r2SCAN+D4 run on S₂F₉As (space group P1) finished: formation energy = -1.8 eV/atom
r2SCAN run on OsFeV₄Si₂ (space group Pm) finished: formation energy = -0.5 eV/atom
r2SCAN+U+rVV10 run on MgInBr3 (space group C2/m), no spin finished: formation energy = -1.3 eV/atom
r2SCAN run on CrLiGeS₄ (space group Imma) finished: formation energy = -0.8 eV/atom
r2SCAN+rVV10 run on NiSrN (space group Cmcm) finished: formation energy = -0.6 eV/atom
r2SCAN run on NiBa₂H₅ (space group I4mm) finished: formation energy = -0.5 eV/atom
PBE run on BiAu₂Cs₅ (space group C2/m) finished: formation energy = -0.3 eV/atom
r2SCAN run on C14 Al₂Zr finished: formation energy = -0.6 eV/atom [lab value: formation enthalpy -147 kJ/mol, or -0.5079 eV/atom (298.15 K, value recommended from a review of earlier thermodynamic measurements)]
r2SCAN run on Fe₃YSi₂ (space group P6/mmm) finished: formation energy = -0.5 eV/atom
r2SCAN run on CaCsAs (space group P4/nmm) finished: formation energy = -1.1 eV/atom
r2SCAN run on CuPt₂Lu (space group Fm3̄m) finished: formation energy = -0.8 eV/atom
r2SCAN run on Cd₄GdLi₄ (space group I4/mmm) finished: formation energy = -0.2 eV/atom
r2SCAN run on CoNpGe₂ (space group Cmcm) finished: formation energy = -0.5 eV/atom
r2SCAN+rVV10 run on BiLiCs₂F₆ (space group Fm3̄m) finished: formation energy = -2.9 eV/atom
PBEsol run on Cd₃Sm (space group P6₃/mmc) finished: formation energy = -0.3 eV/atom
LDA run on Ga₂IrCo₂ (space group P2/m) finished: formation energy = -0.2 eV/atom
r2SCAN run on MnCo4Ni (space group P-3m1) finished: formation energy = 0.0 eV/atom
r2SCAN run on Sr2MnIF5 (space group C2/m) finished: formation energy = -3.3 eV/atom
r2SCAN run on Fe2Ni2PdPt3 (space group Pmmm) finished: formation energy = -0.3 eV/atom
r2SCAN run on Fe₂Rb₂O₃Se (space group R32) finished: formation energy = -1.6 eV/atom
r2SCAN run on AlMnCa₂AsO₃ (space group P4/nmm) finished: formation energy = -2.5 eV/atom
r2SCAN+rVV10 run on LiIO3 (space group P63) finished: formation energy = -1.1 eV/atom [lab value: formation enthalpy -122.35 kcal/mol, or -1.0611 eV/atom (298 K)]
PBEsol run on spinel In₂MgO₄ (space group Fd3̄m) finished: formation energy = -1.9 eV/atom
r2SCAN+D4 run on WTeSe (space group P6₃mc) finished: formation energy = -0.3 eV/atom
r2SCAN+rVV10 run on VAg₃O₄ (space group I4̄2m) finished: formation energy = -1.2 eV/atom
r2SCAN run on Zr6Ru2Cu (space group I4/mcm), no spin finished: formation energy = -0.3 eV/atom
r2SCAN run on Au₃Gd (space group Pm3̄m) finished: formation energy = -0.5 eV/atom
PBE run on Y2Hf2Zr3O13 (space group P1) finished: formation energy = -3.5 eV/atom
r2SCAN+rVV10 run on Th2P2Te (space group P-3m1) finished: formation energy = -1.4 eV/atom
r2SCAN run on Ti₄Rb₄Si₃O₁₆ (space group R3m) finished: formation energy = -3.0 eV/atom
r2SCAN+rVV10 run on TaAuRb₂S₄ (space group C2) finished: formation energy = -1.1 eV/atom
r2SCAN run on Na2OsNbO6 (space group C2/m) finished: formation energy = -2.1 eV/atom